Simulation summary

| Formula | Symmetry | System | lab value | Functional | Mean atomic volume [Å^3/atom] |
|---|---|---|---|---|---|
| La2PtNiN | P4/mmm | - | - | PBEsol | 19.0 |
| CaPbSeO6 | P312 | - | - | LDA | 12.7 |
| TiPtAg | P4/nmm | - | - | PBEsol | 15.9 |
| WAlO4 | C2/m | +1% biaxial strain in the (010) plane | unstrained WAlO4 (C2/m): volume 9.78 Å³/atom (diffraction) | HSE06 | 10.0 |